Computed values

PBEsol+SOC run on 2H delafossite AlCuO2 finished: calculated widest gap near the Fermi level = 1.948 eV, calculated gap between filled and empty levels = 1.948 eV
HISS+SOC run on Bi2PbS4 (R-3m, #166), two-dimensional crystal, 2 layers thick finished: calculated band gap = 0.97 eV
r2SCAN+SOC run on AuCaSr2(010) slab (Pnma, #62), slab thickness = 15.5 Å (remark: doubtful: it includes the strain energy of another functional's geometry) finished: surface energy = 0.46 J/m²
DD-r2SCANH run on Cl4Mn (P2/c, #13), neutral Cl self-interstitial (Cl_i), simulation box of 30 atoms finished: calculated widest gap near the Fermi level = 1.699 eV, calculated gap between filled and empty levels = 1.699 eV, net spin moment of the cell = 19 μB, largest spin moment on one atom = 3.774 μB
r2SCAN meta-GGA run on B11 TiAg (P4/nmm), Ta substituting for Ti, 1 in 16 finished: lattice constant a = 2.906 Å, lattice constant c = 8.128 Å, mean distance from the doped site to its 12 nearest neighbours = 2.885 Å, change in volume per atom = 0.117 %
r2SCAN meta-GGA run on CaO6PdSe (P312, #149) (remark: doubtful) finished: hole mass (harmonic mean over directions) = 4.094 m_e
HSE06 hybrid DFT run on S2TeTl2 (Cmc21, #36) finished: calculated smallest direct gap = 1.141 eV
DFT (PBEsol) run on Pt5Ni4 (C2/m), (001) surface, 15.1 Å film finished: surface energy = 2.29 J/m²
r2SCAN+rVV10 run on Cr2GaO8Rb (C2/m, #12), Rb-site Ca (Ca_Rb), 1/4 substitution finished: net spin moment of the cell = 1 μB, largest spin moment on one atom = 0.369 μB
HSE06 hybrid DFT run on Ag6SrZn6 (C2/m, #12), neutral Zn-on-Ag antisite defect (Zn_Ag) (site 2 of 3), 26-atom host supercell, chemical potentials taken from the elemental phases (remark: doubtful: it includes the strain energy of another functional's geometry) finished: formation energy = -0.05 eV
vdW-DF3-opt2 run on AsCaMgSbSr(100) slab (Cmc21, #36), slab thickness = 9.0 Å finished: electron affinity = 3.40 eV
DFT (PBEsol) run on CaLaZn(110) slab (I4mm, #107), slab thickness = 7.6 Å finished: surface energy = 0.77 J/m²
r2SCAN meta-GGA run on Ge2Ni5Ru2Si2 (P3m1, #156), neutral Ru-on-Si antisite defect (Ru_Si) (11-fold site), simulation box of 33 atoms finished: mean outward shift of the defect site's first shell of neighbours = 0.058 Å, largest shift of a host atom = 0.602 Å
r2SCAN+D3(BJ)-ATM run on Zn2In2O5 (R3m), (11-20) surface, 3.4 Å film finished: calculated smallest direct gap = 1.379 eV
DFT (PBEsol) run on KRhTe2 (R3m, #160), Rh-site Mn (Mn_Rh), 1/7 substitution finished: substitution energy = 0.95 eV
DFT-LDA run on VMnRuCo (F-43m), (110) surface, 8.2 Å film (remark: doubtful) finished: calculated band gap = 0.00 eV
r2SCAN meta-GGA run on NiPtSi8Ti6 (Pm, #6), neutral Ti monovacancy (V_Ti) (site 6 of 6), simulation box of 32 atoms finished: mean outward shift of the defect site's first shell of neighbours = -0.090 Å, largest shift of a host atom = 0.148 Å
HSE06 hybrid DFT run on CdGeP2 chalcopyrite, Cd-site Be (Be_Cd), 1/8 substitution finished: calculated widest gap near the Fermi level = 1.619 eV, calculated gap between filled and empty levels = 1.619 eV [expt.: undoped CdGeP2 (I-42d): band gap 1.8 eV]
mBEEF run on CdF6LiRb2 (Fm-3m, #225), neutral F self-interstitial (F_i), simulation box of 40 atoms (remark: doubtful: the average over energy may be far from the value at the Fermi level itself, and can even change the other way) finished: density of states within about 0.4 eV of the Fermi level = 0.465 states/eV per atom
r2SCAN meta-GGA run on MgO6Sc2V (P1, #1), neutral vanadium self-interstitial, 30-atom host supercell, chemical potentials taken from the elemental phases finished: formation energy = -0.32 eV
HSE06 hybrid DFT run on Ba4Nb2O9 (P63/m, #176), Nb-site Sn (Sn_Nb), 1/4 substitution (remark: doubtful: it includes the strain energy of another functional's geometry) finished: substitution energy = 7.61 eV
PBEsol+SOC run on Al6C3N2 (R-3m, #166), Al-site Fe (Fe_Al) (next to 3 C), 1/24 substitution (remark: doubtful: the moment doesn't fit the electron count, so bands are partly filled on this k-mesh) finished: net spin moment of the cell = 3.882 μB, largest spin moment on one atom = 2.797 μB, largest orbital moment on one atom, in size = 0.016 μB
DFT (PBEsol) run on HfRhGe (P-62m), (10-10) surface, 5.7 Å film finished: work function = 4.08 eV
HSE06 hybrid DFT run on ε-Fe2N-type CW2, W-site Sc (Sc_W), 1/18 substitution finished: density of states within about 0.4 eV of the Fermi level = 0.387 states/eV per atom
HISS+SOC run on ordered Hf0.25Zr0.75Se2 (R-3m, #166) finished: calculated smallest direct gap = 1.036 eV, hole mass (harmonic mean over directions) = 0.268 m_e
TM run on BaAuGa2 (R-3m), (11-20) surface, 4.4 Å film (remark: doubtful: it includes the strain energy of another functional's geometry) finished: surface energy = 0.89 J/m²
r2SCAN meta-GGA run on AlCMo2 (R3m, #160) finished: density of states within about 0.4 eV of the Fermi level = 0.557 states/eV per atom
BLYP+U+D3(BJ)-ATM run on BaO8Si2U (Cmcm, #63), neutral Si self-interstitial (Si_i), simulation box of 24 atoms (remark: doubtful: differences from other cells or methods may come from unequal k-meshes, smearings or other settings) finished: largest spin moment on one atom = 0.732 μB
r2SCAN meta-GGA run on PdTe8TiZr2, two-dimensional crystal finished: lattice constant a = 3.966 Å, lattice constant b = 13.36 Å, height between the outermost atoms = 3.628 Å
HLE17 run on AgAl2Ti(100) slab (I-4m2, #119), slab thickness = 7.8 Å finished: density of states within about 0.2 eV of the Fermi level = 1.032 states/eV per atom
HSE06 hybrid DFT run on FeNaO8Se2 (C2/m, #12), O-site F (F_O) (site 3 of 3), 1/24 substitution finished: calculated widest gap near the Fermi level = 1.982 eV, calculated gap between filled and empty levels = 0.269 eV, net spin moment of the cell = 14 μB, largest spin moment on one atom = 4.170 μB
r2SCAN meta-GGA run on ordered Ga0.75Al1.25NP (Pm, #6), neutral N monovacancy (V_N) (next to 2 Al and 2 Ga), simulation box of 32 atoms finished: mean outward shift of the defect site's first shell of neighbours = -0.073 Å, largest shift of a host atom = 0.409 Å